Calculated properties

RuPd in P4/mmm was studied in DFT-PBEsol, where its average DOS within approximately ±0.4 eV of the Fermi level equals 1.397 states/eV per atom, its GH equals 127.6 GPa, its Hill Young's modulus EH equals 331.1 GPa, its maximum zone-centre vibrational frequency of the computational cell equals 225.5 1/cm, its polycrystalline Poisson's ratio ν (Hill average) equals 0.298 and its polycrystalline P-wave velocity equals 5.976 km s⁻¹.

Within PBE0@PBE, cubic Rb2Se is found to have a calculated energy band gap of 3.44 eV.

TiNbC2 in P4/mmm was studied in PET-MAD-S 1.6 (machine-learned potential), where its ΔEf equals -0.90 eV/atom.

Within DFT-HSE06, F1 H1 K2 in P4/mmm, #123 is found to have a calculated energy band gap of 5.30 eV.

Within DFT-PBEsol, Mo1 N2 Ta1 in Imm2, #44 is found to have a ρ of 12.33 g/cm3, a mean nearest-neighbor separation of 2.170 Å, a cell length a of 2.902 Å, a unit cell dimension b of 5.675 Å, a c lattice constant of 4.987 Å and a mean bond length between the Mo site and its 6 nearest neighbours of 2.194 Å.

Within DFT-PBEsol, TlSe-type TlInS2 in I4/mcm is found to have an elastic constant C13 of 17.53 GPa, an elastic constant C33 of 97.86 GPa, an elastic constant C44 of 11.28 GPa, a polycrystalline Poisson's ratio ν (Hill average) of 0.299, a polycrystalline P-wave velocity of 2.876 km s⁻¹ and a polycrystalline shear wave velocity of 1.539 km s⁻¹.

La1 Li1 Si1 in P63/mmc, #194 was studied in PET-OMAD-S (machine-learned potential), where its GH equals 32.74 GPa, its Hill Young's modulus EH equals 81.46 GPa, its elastic constant C11 equals 110.3 GPa, its elastic constant C12 equals 31.24 GPa, its elastic constant C13 equals 37.81 GPa and its elastic constant C33 equals 60.30 GPa.

Within GLLB-SC, Mg1 Se2 Zn1 in P63mc, #186 is found to have a me* of 0.16 m_e.

Cu1 Ir1 W2 in Pmm2, #25 was studied in DFT-r2SCAN, where its V/N equals 14.4 Å³/atom.

Ca2 O1 S1 in P4/mmm, #123 was studied in DFT-r2SCAN (remark: doubtful: it includes the strain energy of another functional's geometry), where its energy of mixing ΔE_mix (reference states: CaO and CaS, both in space group Fm-3m) equals 297.5 meV/atom.

Within revTPSS, hexagonal-diamond Ge in P63/mmc, #194 is found to have a calculated energy band gap of 0.00 eV.

Within DFT-PBEsol, CuPt in P4/mmm is found to have an elastic-constant Debye temperature TD of 291.9 K. Experimentally, CuPt (R-3m) has a Debye temperature of 313.6 K (calorimetric, specific heat below 30 K).

Within WC, cubic InP in F-43m, #216 (under biaxial strain of +0.75% in the (111) plane) is found to have an energy relative to the unstrained structure of 1.229 meV/atom and an average in-plane normal stress (+ tensile, − compressive) of 0.992 GPa.

B1 Ga1 P2 in P3m1, #156 (under biaxial strain of +1% in the (0001) plane) was studied in DFT-PBEsol, where its elastic constant C33 equals 301.3 GPa, its elastic constant C44 equals 65.66 GPa, its energy relative to the unstrained structure equals 2.218 meV/atom, its average in-plane normal stress (+ tensile, − compressive) equals 2.531 GPa, its polycrystalline Poisson's ratio ν (Hill average) equals 0.198 and its polycrystalline P-wave velocity equals 7.502 km s⁻¹.

Within DFT-PBEsol, rock salt NaCl in Fm-3m, #225 (+0.8% uniaxial strain parallel to [110]) is found to have an energy relative to the unstrained structure of 0.062 meV/atom and an axial stress under uniaxial loading (tensile positive) of 0.278 GPa.

Co1 Ru1 Si2 Zr1 in I-4m2, #119 was studied in SevenNet-0 (machine-learned potential), where its V/N equals 14.7 Å³/atom.

NaCl-type ScS (under biaxial strain of +2% in the (111) plane) was studied in DFT-PBE, where its product of resistivity and electron mean free path in the ab plane equals 8.907 10⁻¹⁶ Ω m² and its out-of-plane (c-axis) ρλ product equals 8.748 10⁻¹⁶ Ω m².

Within DFT-PBEsol, Ti3MoAl2N2 in P3m1 is found to have an average DOS within approximately ±0.2 eV of the Fermi level of 0.432 states/eV per atom.

Within DFT-PBEsol, AuIn2 in Fm-3m (+1% uniaxial strain along [001], other dimensions held) is found to have an average DOS within approximately ±0.2 eV of the Fermi level of 0.345 states/eV per atom, a mean carrier speed at the Fermi energy of 11.52 10⁵ m/s, a Drude plasma energy ħω_p averaged over directions of 7.331 eV, an in-plane Drude plasma frequency of 7.306 eV, a free-carrier plasma energy in the c direction of 7.380 eV and a mean ρ0 × λ over crystal directions of 11.28 10⁻¹⁶ Ω m².

Ge1 Mo1 W1 in I-4m2, #119 was studied in DFT-PBE, where its average DOS within approximately ±0.2 eV of the Fermi level equals 0.728 states/eV per atom.

Within DFT-PBEsol, K1 N3 in R-3m, #166 is found to have a reciprocal of the direction-averaged inverse hole effective mass of 2.206 m_e, a GH of 4.70 GPa, a Hill Young's modulus EH of 12.98 GPa, an elastic constant C11 of 22.20 GPa and an elastic constant C12 of 10.33 GPa.

Cd1 S1 in P63/mmc, #194 was studied in revPBE+D3(BJ), where its relative energy vs. the wurtzite polymorph equals 44.37 meV/atom.

Si1 Y2 in R-3m, #166 was studied in DFT-r2SCAN, where its product of resistivity and electron mean free path in the ab plane equals 24.64 10⁻¹⁶ Ω m² and its out-of-plane (c-axis) ρλ product equals 26.52 10⁻¹⁶ Ω m².

Within PET-OMat-S+D3(BJ) (machine-learned potential), Cd1 Se1 Te2 Zn2 in I-4m2, #119 is found to have a GH of 21.69 GPa, a Hill Young's modulus EH of 56.69 GPa, an elastic constant C11 of 81.55 GPa, an elastic constant C12 of 23.40 GPa, an elastic constant C13 of 40.43 GPa and an elastic constant C33 of 68.44 GPa.